Computed values

rhombohedral Sn2Se3 (space group R-3c) by PBEsol → atomic volume 27.4 Å³ per atom
orthorhombic CaMgPd (space group Pnma) by PBEsol → atomic volume 21.8 Å³ per atom
monoclinic ScInGa2N4 (space group C2/m) by r²SCAN → atomic volume 10.7 Å³ per atom
tetragonal BaZnSe2 (space group P42/m) by HSE06 → atomic volume 35.7 Å³ per atom
monoclinic Co2Cu3 (space group C2/m) by EAM (force field) → atomic volume 11.6 Å³ per atom
α-ZrNCl (space group Pmmn) by r2SCAN+rVV10 → atomic volume 19.6 Å³ per atom [expt.: ZrNCl (R-3m): volume = 17.29 Å³/atom (diffraction)]
Al3AsSb2 (space group I-4m2) by PBEsol → atomic volume 27.0 Å³ per atom
rhombohedral Sc4Cu2ZnAl (space group R-3m) by PET-MAD-S 1.6 (machine-learned potential) → atomic volume 18.0 Å³ per atom